Computed values

tetragonal Zr4CN3 (space group P4/mmm), neutral Zr vacancy (site 2 of 3), under +2.4% of biaxial strain in the (001) plane, 32-atom cell by r2SCAN → mean density of states in a window of roughly ±0.4 eV centred on E_F 0.252 states/eV per atom
monoclinic ordered In0.4Ga0.2Al0.4P (space group Cm), neutral native Al interstitial, 30-atom cell by PBE → computed widest band gap in the vicinity of the Fermi level 0.768 eV, computed HOMO-LUMO energy gap ΔE_HL 0.000 eV
D023 zirconium trialuminide by PBEsol → E_form -0.51 eV atom⁻¹; vs experiment: formation enthalpy = -196 kJ/mol (Knudsen effusion)
monoclinic AsP3 (space group Cm) by PBE+D3(BJ) → mean atomic volume 18.7 A^3/atom
W4SeTe7 (space group P3m1), neutral W vacancy (site 4 of 4), 36-atom cell, from the pure elements by r²SCAN+rVV10 (remark: doubtful: it includes the strain energy of another functional's geometry) → E_f 2.99 eV
tetragonal ordered Hf0.5Ti0.5O2 (space group I-4m2) by optB88-vdW → mean atomic volume 12.9 A^3/atom
orthorhombic ordered PtGe0.5Si0.5(010) (space group Pmc2_1), 18.0 Å film by LDA (remark: doubtful) → mean density of states in a window of roughly ±0.2 eV centred on E_F 0.377 states/eV per atom
orthorhombic NiPt2Fe(110) (space group Pmmm), 6.5 Å film by PBEsol → specific surface energy 2.03 J/m^2
monoclinic ordered Ge0.2Si0.8(100) (space group C2/m), 5.6 Å film, hydrogen-capped by HSE06@PBE → ionization potential (IP) 5.60 eV
rhombohedral Ti2Hf2C3N (space group R3m) by PET-OMAD-S (machine-learned potential) → elastic stiffness coefficient c44 186.3 GPa, isotropic Poisson ratio (VRH) 0.214
2H-aluminium nitride, Ge atom occupying an Al lattice site, 1 in 18 by r2SCAN → total magnetization of the cell 0.999 μ_B, maximum local spin moment 0.217 μ_B
rhombohedral LuY3O6 (space group R3), La atom occupying an Y lattice site (site 1 of 3), 1 in 9 by HSE06@PBE → computed widest band gap in the vicinity of the Fermi level 6.032 eV, computed HOMO-LUMO energy gap ΔE_HL 6.032 eV